Calculated properties

tetragonal FePtNi<sub>6</sub> [P4/mmm]; SevenNet-0 (machine-learned potential) (remark: without LO-TO splitting); highest phonon wavenumber at q = 0 (without LO–TO splitting): 255 1/cm
trigonal KInBr<sub>2</sub> [P-3m1]; DFT-PBEsol (remark: without LO-TO splitting); highest phonon wavenumber at q = 0 (without LO–TO splitting): 130 1/cm
hexagonal AlB<sub>2</sub> [P6/mmm], under biaxial strain of -3% in the (0001) plane; DFT-PBEsol (remark: without LO-TO splitting); highest phonon wavenumber at q = 0 (without LO–TO splitting): 1111 1/cm; vs experiment: unstrained AlB2 (hexagonal AlB2-type, P6/mmm): highest zone-centre phonon 980 cm⁻¹ (Raman scattering)
rhombohedral GeSn<sub>2</sub>C<sub>2</sub> [R3m]; rev-vdW-DF2 (remark: without LO-TO splitting); highest phonon wavenumber at q = 0 (without LO–TO splitting): 680 1/cm
monoclinic LiScAlNbO<sub>6</sub> [Pm]; MACE-MPA-0+D3(BJ) (machine-learned potential) (remark: without LO-TO splitting); highest phonon wavenumber at q = 0 (without LO–TO splitting): 876 1/cm
SnSiO4 [I41md]; MACE-MPA-0 (machine-learned potential) (remark: without LO-TO splitting); highest phonon wavenumber at q = 0 (without LO–TO splitting): 841 1/cm
tetragonal In<sub>2</sub>PAs [P-4m2], at a pressure of 1 GPa; SevenNet-l3i5 (machine-learned potential) (remark: without LO-TO splitting); highest phonon wavenumber at q = 0 (without LO–TO splitting): 315 1/cm
hexagonal Tl<sub>3</sub>ClBr<sub>2</sub> [P-6m2]; DFT (LDA) (remark: without LO-TO splitting); highest phonon wavenumber at q = 0 (without LO–TO splitting): 154 1/cm
rock-salt LaSe; DFT-PBE (remark: without LO-TO splitting); highest phonon wavenumber at q = 0 (without LO–TO splitting): 176 1/cm
rhombohedral CuAlC<sub>2</sub>O<sub>6</sub> [R-3]; MACE-MPA-0 (machine-learned potential) (remark: without LO-TO splitting); highest phonon wavenumber at q = 0 (without LO–TO splitting): 1355 1/cm
orthorhombic RbAuSe [Cmcm], under biaxial strain of +1.5% in the (001) plane; DFT-PBEsol (remark: without LO-TO splitting); highest phonon wavenumber at q = 0 (without LO–TO splitting): 236 1/cm
Ni3Ag3Sn2 [Pm]; PET-OMat-S (machine-learned potential) (remark: without LO-TO splitting); highest phonon wavenumber at q = 0 (without LO–TO splitting): 216 1/cm